First-principles data

CaHBr<sub>2</sub> in P-1, no. 2, chlorine replacing bromine (site 2 of 2), 1 in every 16 substituted | PBEsol | computed maximum bandgap in the neighbourhood of the Fermi energy 4.943 eV | computed occupied-unoccupied gap 4.943 eV
Sb2Se2Te in R3m, I substituting for Se (6-fold site), 1 in 14 | HSE06+D3(BJ) | computed maximum bandgap in the neighbourhood of the Fermi energy 0.611 eV | computed occupied-unoccupied gap 0.000 eV
WO3 in Pm-3m, Cu substituting for W, 25% Cu | MGGAC | computed maximum bandgap in the neighbourhood of the Fermi energy 1.905 eV; vs measured: undoped WO3 (P21/c): band gap 2.75 eV (crystalline)
K<sub>3</sub>BP<sub>2</sub> in C2/c, no. 15 | HSE06 | computed maximum bandgap in the neighbourhood of the Fermi energy 2.354 eV | computed occupied-unoccupied gap 2.354 eV
α-strontium cyanamide | HSE12 | computed maximum bandgap in the neighbourhood of the Fermi energy 5.191 eV | computed occupied-unoccupied gap 5.191 eV
2H delafossite silver aluminate, arsenic replacing aluminum, 12.5% As doping | rMS-RPBEl | computed maximum bandgap in the neighbourhood of the Fermi energy 0.359 eV | computed occupied-unoccupied gap 0.359 eV; vs measured: undoped AgAlO2 (Pna21): band gap 2.83 eV
MgGa<sub>2</sub>Se<sub>2</sub>Te<sub>2</sub> in P1, no. 1, neutral tellurium vacancy (site 2 of 2), 35-atom supercell | PBE0 | computed maximum bandgap in the neighbourhood of the Fermi energy 2.806 eV | computed occupied-unoccupied gap 2.806 eV
CaPS<sub>3</sub> in P2<sub>1</sub>/c, no. 14, oxygen replacing sulfur (site 3 of 3), 1 in every 24 substituted | r²SCAN+rVV10 (remark: doubtful: the cell isn't fully relaxed) | computed maximum bandgap in the neighbourhood of the Fermi energy 3.487 eV | computed occupied-unoccupied gap 3.487 eV
Cd<sub>3</sub>Zn<sub>4</sub>Se<sub>7</sub> in R3, no. 146, copper replacing cadmium, 1 in every 6 substituted | DD-r²SCANH | computed maximum bandgap in the neighbourhood of the Fermi energy 1.323 eV | computed occupied-unoccupied gap 0.693 eV | total spin magnetic moment of the cell 1 Bohr magnetons | maximum local spin moment 0.465 Bohr magnetons
GeAs<sub>2</sub>Te<sub>4</sub> in R-3m, no. 166 | PBE0 | computed maximum bandgap in the neighbourhood of the Fermi energy 0.812 eV | computed occupied-unoccupied gap 0.812 eV
Mg<sub>4</sub>STe<sub>3</sub> in Pmn2<sub>1</sub>, no. 31 | M11 | computed maximum bandgap in the neighbourhood of the Fermi energy 7.715 eV | computed occupied-unoccupied gap 7.715 eV
Ga2SSeTe in Cm, P substituting for S, substituted fraction x = 1/6 | LDA | computed maximum bandgap in the neighbourhood of the Fermi energy 0.575 eV | computed occupied-unoccupied gap 0.000 eV